r²SCAN+rVV10 predicts that alpha-Ta (sheared by +1.12% between the [001] and [110] axes) has a density of states within about 0.2 eV of the Fermi level of 1.275 states/eV per atom, a mean Fermi velocity of 6.146 10⁵ m/s, an energy relative to the unstrained cell of 0.512 meV/atom and a shear stress of 0.805 GPa.

hybrid DFT (HSE06) gives MgCd3Zn2O6 (space group Cm) a mean distance from the O site to its 4 nearest neighbours of 2.098 Å.

WC predicts that LaGa2Si2 (space group P-3m1) has a formation energy of -0.38 eV per atom.

HISS predicts that ZrPd5Ga (space group P4/mmm) (-2% [001] uniaxial strain) has a density of states within about 0.2 eV of the Fermi level of 0.140 states/eV per atom and a uniaxial stress, positive in tension of -3.287 GPa.

optB88-vdW predicts that K2MgCl2I2 (space group I4/mmm) (at 1 GPa) has a volume of 30.1 Å³ per atom.

DFT (PBEsol) gives VFeIrNi (space group Pmmm) ((001) biaxial strain, ε = -1%) (remark: doubtful) a magnetic moment of 0.38 μB per atom.

DFT (r2SCAN) predicts that CaPb3Ge2O8 (space group C2) (+1% [010] uniaxial strain) has an energy relative to the unstrained cell of 0.501 meV/atom and a uniaxial stress, positive in tension of 1.036 GPa.

PET-OMat-S (machine-learned potential) gives MgCoPd2B (space group P4/mmm) (remark: without LO-TO splitting) a highest zone-center phonon of 596 cm⁻¹.

PET-OMat-S (machine-learned potential) gives Sr2Rh2Pt (space group Immm) a volume of 23.1 Å³ per atom.

DFT (PBEsol) gives U2CoC2 (space group I4/mmm) (remark: without LO-TO splitting) a highest zone-center phonon of 692 cm⁻¹.

PET-MAD-S 1.6 (machine-learned potential) gives TaIr2 (space group P6_422) a volume of 15.7 Å³ per atom.

In experiments on MnSb2O6 (P-31m), the saturation moment per atom is 0.5444 μB (powder, in a saturating field, 2.4 K, pulsed-field magnetisation up to 25 T). DFT-LDA gives rosiaite-type MnSb2O6 a magnetic moment of 0.56 μB per atom.